Calculated properties

1. A15 Mo3Ge (Pm-3n, #223), (1 0 0) facet, another cut: r2SCAN surface formation energy 2.58 J/m2
2. antiperovskite Ca3PN (Pnma, #62): r2SCAN+rVV10 ρ_calc 2.66 g/cc, signed distance to the hull of all other phases (positive above) -114 meV atom⁻¹, crystal binding energy relative to isolated atoms 4.28 eV/atom
3. Lu3Y3Th2Rh8 (Pm-3m, #221): r2SCAN+rVV10 V/N 19.9 Å³/atom
4. Co2NiGa3 (Cmmm, #65): r2SCAN maximum local magnetic moment 0.90 μB, μ0M 0.27 T, unsigned degree of spin polarisation at EF 21 %, energy of the lowest non-ferromagnetic order relative to the ferromagnetic state 25 meV per magnetic atom
5. trigonal yttrium oxyfluoride: HSE06 calculated Eg (direct) 6.66 eV; vs observed: band gap 7.2 eV (powder)
6. F–Si–O–Si(NH)–H dimers: PBE energy cost of strain and steric crowding 0.85 eV per dimer
7. ZrGeTe (Cmcm, #63): PBE enthalpy of formation -0.79 eV/atom
8. Si: the Si(001) surface with 1 B and 2 Ga added, structure abf0f1: PBEsol energy relative to the starting structure -3.08 eV